Calculated properties

Measurements on FeAl (Pm-3m) at ambient pressure find an ordered moment of 0 μB (for Fe). Within LDA, cubic iron monoaluminide (FeAl) (space group Pm-3m) (at 7.5 GPa) is found to have a N(E) within ~0.2 eV of E_F of 1.020 states/eV per atom, an average Fermi velocity of 3.381 10⁵ m/s, a spin polarization around the Fermi energy of -71.75 % and a highest spin moment of any atom of 0.773 μB.
Within PBEsol, tetragonal AuInP2 (space group P-4m2) is found to have a N(E) within ~0.2 eV of E_F of 0.234 states/eV per atom and an average Fermi velocity of 6.145 10⁵ m/s.
monoclinic Pb2Si3 (space group Cm) was studied in r2SCAN (remark: doubtful), where its N(E) within ~0.2 eV of E_F equals 0.048 states/eV per atom.
Within PBE, tetragonal Pb3NiP4 (space group I-42m) (+2% biaxial strain in the (100) plane) is found to have a N(E) within ~0.2 eV of E_F of 0.309 states/eV per atom, a strain energy E_s of 4.133 meV per atom and a half-trace of the in-plane stress tensor (compression negative) of 1.196 GPa.
Within MS2, rhombohedral GaBiN2 (space group R-3m) is found to have a N(E) within ~0.2 eV of E_F of 0.080 states/eV per atom.
Within PBEsol, Nd2ZnTiO6 (space group P4/mmm) (at 15 GPa) (remark: doubtful: the cells may be in different spin or electronic states, so their differences needn't come from the stated change) is found to have a N(E) within ~0.2 eV of E_F of 0.610 states/eV per atom, a spin polarization around the Fermi energy of 92.86 % and a highest spin moment of any atom of 2.954 μB.
When FeCo (Pm-3m) is measured, the ordered moment is 3 μB (CuZn type, for Fe, ordered state). α′-FeCo was studied in WC, where its N(E) within ~0.2 eV of E_F equals 0.760 states/eV per atom, its average Fermi velocity equals 3.733 10⁵ m/s, its spin polarization around the Fermi energy equals -58.63 % and its highest spin moment of any atom equals 2.739 μB.
cubic GaCa3 (space group Fm-3m) (at 2 GPa) was studied in PBEsol, where its N(E) within ~0.2 eV of E_F equals 0.721 states/eV per atom and its average Fermi velocity equals 3.575 10⁵ m/s.
Within PBE, hexagonal CrTaN2 (space group P-6m2) is found to have a N(E) within ~0.2 eV of E_F of 0.622 states/eV per atom, an average Fermi velocity of 1.939 10⁵ m/s, a spin polarization around the Fermi energy of 73.38 % and a highest spin moment of any atom of 0.829 μB.
Mg2Co3Cu3C2 (space group P-4m2) (at 7.5 GPa) was studied in SCAN, where its N(E) within ~0.2 eV of E_F equals 0.514 states/eV per atom.
trigonal Sn3Ag2 (space group P-3m1) (-3% uniaxial strain along [11-20], other dimensions held) was studied in PBE, where its N(E) within ~0.2 eV of E_F equals 0.437 states/eV per atom and its σ_uniaxial (tensile > 0) equals -2.293 GPa.
rhombohedral SnSiGe2 (space group R3m) (+3% biaxial strain in the (0001) plane, other dimensions held) was studied in PBE, where its N(E) within ~0.2 eV of E_F equals 0.069 states/eV per atom, its strain energy E_s equals 18.51 meV per atom and its half-trace of the in-plane stress tensor (compression negative) equals 3.667 GPa.
trigonal NiCo4Fe (space group P3m1) (+0.5% biaxial strain in the (0001) plane) was studied in optB88-vdW, where its N(E) within ~0.2 eV of E_F equals 0.960 states/eV per atom, its spin polarization around the Fermi energy equals -61.03 %, its highest spin moment of any atom equals 2.386 μB, its strain energy E_s equals 0.642 meV per atom and its half-trace of the in-plane stress tensor (compression negative) equals 2.031 GPa.
Within PBEsol, tetragonal CoMnAs (space group P4/nmm) (+1% biaxial strain in the (001) plane) (remark: doubtful) is found to have a N(E) within ~0.2 eV of E_F of 0.346 states/eV per atom and a spin polarization around the Fermi energy of -17.55 %.
Within PBEsol, a sheet of VSnSe4 is found to have a N(E) within ~0.2 eV of E_F of 0.415 states/eV per atom and a highest spin moment of any atom of 0.429 μB.
Within LDA, monoclinic Pb4Sn3Si3 (space group Cm) is found to have a N(E) within ~0.2 eV of E_F of 0.151 states/eV per atom.
Within r²SCAN+D3(BJ), rhombohedral InBSb2 (space group R3m) is found to have a N(E) within ~0.2 eV of E_F of 0.146 states/eV per atom.
Within revPBE, rhombohedral PbSiGe2 (space group R3m) is found to have a N(E) within ~0.2 eV of E_F of 0.161 states/eV per atom and an average Fermi velocity of 6.081 10⁵ m/s.
monoclinic GaScS2Se (space group P2/m) was studied in PBE (remark: doubtful), where its N(E) within ~0.2 eV of E_F equals 0.087 states/eV per atom.
Within PBEsol, beta′-ZnAg is found to have a N(E) within ~0.2 eV of E_F of 0.242 states/eV per atom, an average Fermi velocity of 14.13 10⁵ m/s, a Voigt–Reuss–Hill shear modulus of 26.10 GPa, an isotropic Young's modulus in the Voigt–Reuss–Hill (VRH) scheme of 72.76 GPa, a ΔE relative to P4/mmm of 1.00 meV per atom and a VRH Poisson's ratio of 0.394.
YPtAl (space group P-62m) (on the lattice of YPtIn) was studied in WC, where its N(E) within ~0.2 eV of E_F equals 0.714 states/eV per atom.
Within PBE, TiNb2Mo5 (space group Cm) (-2.4% biaxial strain in the (001) plane) is found to have a N(E) within ~0.2 eV of E_F of 0.658 states/eV per atom, a strain energy E_s of 22.18 meV per atom and a half-trace of the in-plane stress tensor (compression negative) of -8.761 GPa.
CaInAs (space group P63/mmc) was studied in r2SCAN (remark: doubtful), where its N(E) within ~0.2 eV of E_F equals 0.466 states/eV per atom.
Within r2SCAN, orthorhombic IrRu3 (space group Pmm2) (-1.5% biaxial strain in the (010) plane) is found to have a N(E) within ~0.2 eV of E_F of 0.780 states/eV per atom, an average Fermi velocity of 6.084 10⁵ m/s, a strain energy E_s of 15.53 meV per atom and a half-trace of the in-plane stress tensor (compression negative) of -12.25 GPa.
Within LDA, monoclinic CoPtSi2 (space group P2_1/m) (on the lattice of PtPdSi2) is found to have a N(E) within ~0.2 eV of E_F of 0.360 states/eV per atom.
La2PdCuSi4 (space group Amm2) was studied in PBE, where its N(E) within ~0.2 eV of E_F equals 0.440 states/eV per atom.
orthorhombic AlTa2N3 (space group Immm) (at 8 GPa) was studied in PBEsol, where its N(E) within ~0.2 eV of E_F equals 0.256 states/eV per atom.
Within PBEsol, LiNbO3-type manganese metastannate (remark: doubtful) is found to have a N(E) within ~0.2 eV of E_F of 0.085 states/eV per atom.
Within RPBE, trigonal Ge2SiC (space group P3m1) (+3% biaxial strain in the (0001) plane) (remark: doubtful) is found to have a N(E) within ~0.2 eV of E_F of 0.087 states/eV per atom.
Within PBE, orthorhombic MoIrO5 (space group Amm2) (+1.6% biaxial strain in the (001) plane, other dimensions held) is found to have a N(E) within ~0.2 eV of E_F of 0.304 states/eV per atom, a strain energy E_s of 11.41 meV per atom and a half-trace of the in-plane stress tensor (compression negative) of 8.138 GPa.
Within LAK, hexagonal bismuth (Bi) (space group P6_3/mmc) is found to have a N(E) within ~0.2 eV of E_F of 0.568 states/eV per atom and an average Fermi velocity of 13.12 10⁵ m/s.
Within PBEsol, cubic Ni6PtMn (space group Fm-3m) is found to have a N(E) within ~0.2 eV of E_F of 1.178 states/eV per atom, a spin polarization around the Fermi energy of -45.41 % and a highest spin moment of any atom of 3.444 μB.